Simulation summary

Q: What does r²SCAN give for orthorhombic cesium bismuth tantalum oxide (CsBiTa2O7) (Pmc21, No. 26)?
A: The mass per unit volume is 7.87 g/cm^3, the E_compound − E_competing phases is 19 meV/atom and the cohesive energy (E_coh) is 6.10 eV per atom.

Q: What does r2SCAN+rVV10 give for hexagonal BaSrCu2 intermetallic (P-6m2, No. 187)?
A: The atomic volume is 33 Å^3/atom.

Task: estimate the r²SCAN result for rhombohedral Nb2CN (R-3m, No. 166).
Answer: width of the hyperbolic energy window 0.48 eV, CIELAB chroma C*_ab 9, lightness in CIE L*a*b* colour space 84, color coordinate a* -2, CIE b* 9 and minimum ħω_p over polarizations 4.27 eV

Task: estimate the r²SCAN result for Zr2Au2In (P4/mbm).
Answer: width of the hyperbolic energy window 0.00 eV, CIELAB chroma C*_ab 1, lightness in CIE L*a*b* colour space 78, color coordinate a* -1, CIE b* 1 and minimum ħω_p over polarizations 2.90 eV

Q: What does PBEsol with the coupling to phonons give for tetragonal strontium copper aluminum silicide (SrCuAl2Si) (I4mm, No. 107)?
A: The Sommerfeld constant γ is 3.34 mJ/(mol K²).

Task: estimate the r2SCAN+U result for trigonal sodium lithium nickel fluoride (NaLiNiF6) (P312, No. 149).
Answer: ΔE_f -2.3 eV per atom

Task: estimate the linear response in r2SCAN result for La6YTh (Fm-3m).
Answer: electron-phonon mass enhancement parameter λ at the r2SCAN level 2.39

Q: What does r²SCAN give for rhombohedral beryllium aluminum oxide (BeAl2O4) (R32, No. 155)?
A: The atomic volume is 14 Å^3/atom.
Measurements on BeAl2O4 (Pnma) find a volume of 8.16 Å³/atom (diffraction).

Q: What does HSE06 give for rhombohedral zirconium bromide (ZrBr2) (R3m, No. 160)?
A: The theoretical E_gap is 1.1 eV.

Task: estimate the PBEsol result for tetragonal Ge3Si (I-42d, No. 122) (temperature: 300).
Answer: gain in phonon thermal conductivity at 300 K when every element is monoisotopic, calculated with PBEsol 11.2 %

Q: What does r²SCAN give for anti-post-perovskite V3PN?
A: The atomic volume is 11 Å^3/atom.

Task: estimate the r²SCAN result for tetragonal Zn2SiO4 (I-42d, No. 122) (gap: HSE06, wavelength: 589, thickness: 500).
Answer: theoretical Kane energy parameter of the lowest vertical band-to-band transition 0.00 eV

Task: estimate the r²SCAN result for Si2O(PO4)2 (I4/m).
Answer: mass per unit volume 2.37 g/cm^3, E_compound − E_competing phases 83 meV/atom and cohesive energy (E_coh) 5.76 eV per atom

Task: estimate the r2SCAN+D4 result for trigonal Al2CF2 (P3m1, No. 156).
Answer: net magnetic moment μ 0.0 μ_B/atom

Task: estimate the r²SCAN result for cubic LiAl2 intermetallic (Fd-3m, No. 227).
Answer: flat-surface solar absorptance 25 %, −ε′/ε″ (250 nm) 1.81, optical reflectivity at a wavelength of 250 nm 70 %, light transmittance τ_v of a layer of thickness 10 nm under daylight illumination 23 % and polarised reflectance contrast ΔR at 250 nm 0 points

Task: estimate the HSE06 result for cubic potassium magnesium arsenide (KMgAs) (F-43m, No. 216).
Answer: theoretical minimum direct energy gap 1.35 eV

Task: estimate the PBEsol result for tetragonal magnesium platinum boride (Mg2Pt2B) (P4/mbm, No. 127).
Answer: atomic volume 15 Å^3/atom

Q: What does r2SCAN+rVV10 give for monoclinic Cs2Si2Te5 (C2/c, No. 15)?
A: The ΔE_f is -0.6 eV per atom.

Q: What does r2SCAN+rVV10 give for orthorhombic NH4Na2I3 (Imm2, No. 44)?
A: The net magnetic moment μ is 0.0 μ_B/atom.

Task: estimate the Boltzmann equation in r2SCAN+rVV10 result for Ba2P7I (P21/m).
Answer: directionally averaged lattice thermal conductivity κ_L at 300 K from the r2SCAN phonon BTE 1.39 W m⁻¹ K⁻¹

Task: estimate the r²SCAN result for K2TeSe2 (Imm2).
Answer: electronic dielectric constant 6.47, min. optical phonon freq. (Γ point) 54 cm⁻¹ and highest zone-centre vibrational frequency including the LO shift 197 cm⁻¹

Task: estimate the r2SCAN+rVV10 result for orthorhombic AlC2N3Te (Pmmn, No. 59).
Answer: mass per unit volume 2.76 g/cm^3, E_compound − E_competing phases 452 meV/atom and cohesive energy (E_coh) 5.19 eV per atom

Q: What does r²SCAN give for orthorhombic CaPdSn intermetallic (Pnma, No. 62)?
A: The rms group velocity of electrons at the Fermi energy is 5.99 10⁵ m/s and the plasma frequency anisotropy ω_p,max/ω_p,min is 1.28.

Task: estimate the r²SCAN result for MoO3 (P31c).
Answer: net magnetic moment μ 0.0 μ_B/atom

Q: What does r²SCAN give for Cs3Bi (Fm-3m)?
A: The mass per unit volume is 4.87 g/cm^3 and the E_compound − E_competing phases is -93 meV/atom.
When Cs3Bi (Fm-3m) is measured, the density is 4.92 g/cm³ (β).

Q: What does r²SCAN give for CaCu5-type LaCu5?
A: The ΔE_f is -0.1 eV per atom.
As measured, it has a formation enthalpy of -75.7 kJ/mol (298 K).

Q: What does r²SCAN give for rhombohedral Ca2Pd3Al intermetallic (R-3m, No. 166)?
A: The ΔE_f is -0.8 eV per atom.

Task: estimate the r2SCAN+rVV10 result for CrB-type LaGa.
Answer: theoretical E_gap 0.0 eV

Task: estimate the PBEsol result for hexagonal titanium tin arsenide (Ti2SnAs) (P-6m2, No. 187).
Answer: mass per unit volume 6.61 g/cm^3 and density of states at the Fermi energy 0.71 per eV per atom

Q: What does r²SCAN give for rhombohedral Sr6Si2NH (R3, No. 146)?
A: The ΔE_f is -0.4 eV per atom.

Q: What does r²SCAN give for monoclinic rubidium scandium tin oxide (RbScSn2O6) (C2/m, No. 12)?
A: The net magnetic moment μ is 0.0 μ_B/atom.

Task: estimate the DD-RSH-CAM with spin-orbit coupling result for triclinic BiSb3O6 (P1, No. 1).
Answer: theoretical lowest direct band-to-band transition energy minus band gap in DD-RSH-CAM 0.10 eV